Calculated properties

Crystal & Space group & Case & Theory & Result & measured \\
\hline
In4NP3 & P3m1, no. 156 & (11-20) facet, 8.0-Å-thick slab & DFT-HSE06 & calculated smallest direct gap 1.573 eV & - \\
SrTe (strontium monotelluride) & P6_3/mmc, no. 194 & - & DFT-r2SCAN & calculated smallest direct gap 2.533 eV & SrTe (Fm-3m): smallest direct gap 3.6 eV (optical spectroscopy) \\
BeCu2Br4 & I-42m, no. 121 & - & sX-LDA & calculated smallest direct gap 4.020 eV & - \\
Ca2MgO3 & P-3m1, no. 164 & (11-20) facet, 8.1-Å-thick slab & sX-LDA & calculated smallest direct gap 3.203 eV & - \\
Bi2InO4F & C2/m, no. 12 & (010) facet, 3.4-Å-thick slab & DFT-r2SCAN & calculated smallest direct gap 3.982 eV & - \\
Pb2SeTe & R3m, no. 160 & (11-20) facet, 8.7-Å-thick slab & DFT-HSE06 & calculated smallest direct gap 1.949 eV & bulk PbSe0.5Te0.5 (alloy, Fm-3m): band gap 0.3 eV (300 K, optical gap) \\
thenardite-type cadmium orthosilicate & - & - & GW (G0W0@r2SCAN) & calculated smallest direct gap 3.425 eV & - \\
Zn4STe3 & I-42m, no. 121 & (100) facet, 5.9-Å-thick slab & DFT-HSE06 & calculated smallest direct gap 2.191 eV & - \\
InSbSTe2 & Pm, no. 6 & - & vdW-DF & calculated smallest direct gap 0.582 eV & - \\
SrPSe3 & P2_1/c, no. 14 & (100) facet, 11.5-Å-thick slab & DFT-HSE06 & calculated smallest direct gap 3.015 eV & - \\
Y2Ti2O5S2 (yttrium titanium oxysulfide) & I4/mmm, no. 139 & (101) facet, 11.1-Å-thick slab & HISS & calculated smallest direct gap 2.606 eV & bulk Y2Ti2O5S2 (I4/mmm): band gap 1.9 eV \\
Sc2SbBi & Pbcm, no. 57 & (010) facet, 3.6-Å-thick slab & sX-LDA & calculated smallest direct gap 0.689 eV & - \\
HfS2 (hafnium disulphide) & Fd-3m, no. 227 & (001) facet, 12.8-Å-thick slab & DFT-HSE06 & calculated smallest direct gap 1.529 eV & - \\
ScSeS & P-1, no. 2 & (110) facet, 11.5-Å-thick slab & r2SCAN+SOC & calculated smallest direct gap 1.624 eV & - \\
Sr3SSe2 & Immm, no. 71 & (010) facet, 12.3-Å-thick slab & DFT-HSE06 & calculated smallest direct gap 3.247 eV & - \\
Cs2PbZn2S4 & C2/m, no. 12 & (010) facet, 8.1-Å-thick slab & HSE03+SOC & calculated smallest direct gap 2.319 eV & - \\
MgCu2SiS2Se2 & Fmm2, no. 42 & (110) facet, 5.5-Å-thick slab & DFT-HSE06 & calculated smallest direct gap 2.812 eV & - \\
AuInTe2 & Pccm, no. 49 & isolated sheet, 4-layer & HISS & calculated smallest direct gap 2.184 eV & - \\
SrP2 & P2_1/c, no. 14 & - & DFT (LDA) & calculated smallest direct gap 0.766 eV & smallest direct gap 1.5 eV (UV-vis spectroscopy) \\
Ga2AlAs3 & Cc & (010) surface, 6.9 Å film & HISS+SOC & calculated smallest direct gap 2.232 eV & - \\
InGa3Al2N6 & P31m & (10-10) surface, 14.5 Å film & DFT-r2SCAN & calculated smallest direct gap 2.310 eV & - \\
YGe2NbO6 & Amm2 & (010) surface, 12.4 Å film & DFT-HSE06 & calculated smallest direct gap 3.881 eV & - \\
AgIn2AsSe2 & I-4m2, no. 119 & (100) facet, 10.7-Å-thick slab & DFT-HSE06 & calculated smallest direct gap 0.193 eV & - \\
InAl2NP2 & I-4m2, no. 119 & (100) facet, 3.7-Å-thick slab & DFT-HSE06 & calculated smallest direct gap 1.662 eV & - \\
GaI2 (gallium(II) iodide) & C2, no. 5 & - & HSE12s & calculated smallest direct gap 3.441 eV & - \\
GaAlSb2 & Pca2_1, no. 29 & (110) facet, 10.6-Å-thick slab & HSEsol & calculated smallest direct gap 0.677 eV & - \\
Cd3ZnS3Te & P3m1 & (11-20) surface, 4.1 Å film & DFT-HSE06 & calculated smallest direct gap 3.411 eV & - \\
β-UCdO4 & - & (010) facet, 7.1-Å-thick slab & DFT-HSE06 & calculated smallest direct gap 3.806 eV & - \\
Na2Li2PbSb2 & R-3m, no. 166 & (0001) facet, 8.4-Å-thick slab & DFT-HSE06 & calculated smallest direct gap 1.255 eV & - \\
In3Al2PAs4 & Imm2 & (100) surface, 6.2 Å film & DFT-PBEsol & calculated smallest direct gap 0.590 eV & - \\
InAl3As2Sb2 & P3m1, no. 156 & - & DFT-HSE06 & calculated smallest direct gap 0.411 eV; hole mass (harmonic mean over directions) 0.208 m_e & - \\
GaAl4P4As & Cm, no. 8 & (010) facet, 5.8-Å-thick slab & PBEsol+D3 & calculated smallest direct gap 0.573 eV & - \\